Simulation summary

According to PBE+D3(BJ), a two-dimensional (2D) nanosheet of Bi2Se2Te (two layers, parallel, Se over Se) has a cell length a of 4.194 Å, a mean NN distance of 2.939 Å, a z_max − z_min of the atomic positions of 18.14 Å and a centre-to-centre interlayer spacing of 10.82 Å.

According to PBE+D3(BJ), a two-dimensional (2D) nanosheet of GaS (two layers, turned 180°, S over S) has a cell length a of 3.584 Å, a mean NN distance of 2.341 Å, a z_max − z_min of the atomic positions of 12.94 Å and a centre-to-centre interlayer spacing of 8.298 Å.

According to LDA, PbSnSSe (space group #123) has a cell length a of 4.146 Å, a unit cell dimension c of 5.877 Å, a ρ_calc of 7.184 g/cm^3, a mean NN distance of 2.931 Å and a mean bond length at the Pb site for 6-fold coordination of 2.934 Å.

According to PBEsol, BaAl4 (space group #139) has a cell length a of 4.519 Å, a unit cell dimension c of 11.22 Å, a ρ_calc of 3.554 g/cm^3, a mean NN distance of 2.834 Å and a mean bond length at the Al site for 4-fold coordination of 2.694 Å. In the lab, it shows a = 4.566, c = 11.278 Å (body-centred tetragonal BaAl4 type) and a density of 3.54 g/cm³ (X-ray density).

According to PBE+D3(BJ), bulk Janus 3R-MoSSe has a cell length a of 3.216 Å, a unit cell dimension c of 18.39 Å, a ρ_calc of 6.258 g/cm^3, a mean NN distance of 2.444 Å and a mean bond length at the S site for 3-fold coordination of 2.403 Å.

At the PBE+D3(BJ) level, a two-dimensional (2D) nanosheet of Pt2SeTe (two layers, turned 180°, Se over Te) shows a cell length a of 3.886 Å, a mean NN distance of 2.531 Å, a z_max − z_min of the atomic positions of 10.62 Å and a centre-to-centre interlayer spacing of 6.731 Å.

According to PBEsol, MnCoAs4 (space group #10) has a cell length a of 5.270 Å, a b-axis length of 2.867 Å, a unit cell dimension c of 5.956 Å, a ρ_calc of 7.632 g/cm^3, a mean NN distance of 2.356 Å and an angle between the a and c axes of the conventional cell of 90.07 °.

At the PBE+D3(BJ) level, a two-dimensional (2D) nanosheet of YCl (two layers, turned 180°, Cl over Y) shows a cell length a of 3.675 Å, a mean NN distance of 2.759 Å, a z_max − z_min of the atomic positions of 15.72 Å and a centre-to-centre interlayer spacing of 9.366 Å.

At the PBE+D3(BJ) level, a two-dimensional (2D) nanosheet of PtTe2 shows a cell length a of 3.971 Å, a mean NN distance of 2.690 Å and a z_max − z_min of the atomic positions of 2.816 Å.

At the PBEsol level, TaW2 (space group #69) shows a cell length a of 3.181 Å, a b-axis length of 4.540 Å, a unit cell dimension c of 13.50 Å, a ρ_calc of 18.70 g/cm^3, a mean NN distance of 2.727 Å and a mean bond length at the Ta site for 8-fold coordination of 2.776 Å.

At the PBE+D3(BJ) level, a two-dimensional (2D) nanosheet of SnS2 (two layers, turned 180°, S over Sn) shows a cell length a of 3.662 Å, a mean NN distance of 2.583 Å, a z_max − z_min of the atomic positions of 8.817 Å and a centre-to-centre interlayer spacing of 5.849 Å.

At the PBEsol level, CuPt-ordered InAlP2 (space group R3m) shows a cell length a of 4.010 Å, a unit cell dimension c of 19.66 Å, a ρ_calc of 3.708 g/cm^3, a mean NN distance of 2.408 Å and a mean bond length at the In site for 4-fold coordination of 2.511 Å.

At the PBE+D3(BJ) level, a two-dimensional (2D) nanosheet of InTe (two layers, turned 180°, Te over Te) shows a cell length a of 4.301 Å, a mean NN distance of 2.822 Å, a z_max − z_min of the atomic positions of 15.26 Å and a centre-to-centre interlayer spacing of 9.644 Å.

At the rev-vdW-DF2 level, a two-dimensional (2D) nanosheet of GeBiSbS4 (two layers, turned 180°, S over a deeper S) shows a cell length a of 3.897 Å, a mean NN distance of 2.679 Å, a z_max − z_min of the atomic positions of 22.92 Å and a centre-to-centre interlayer spacing of 12.84 Å.

At the rev-vdW-DF2 level, a two-dimensional (2D) nanosheet of GeBi2Te4 (two layers, parallel, Te over a deeper Te) shows a cell length a of 4.328 Å, a mean NN distance of 3.035 Å, a z_max − z_min of the atomic positions of 25.31 Å and a centre-to-centre interlayer spacing of 14.05 Å.

At the PBE+D3(BJ) level, W2S3Se (space group P3m1) shows a cell length a of 3.184 Å, a unit cell dimension c of 12.29 Å, a ρ_calc of 8.352 g/cm^3, a mean NN distance of 2.430 Å and a mean bond length at the W site for 6-fold coordination of 2.440 Å.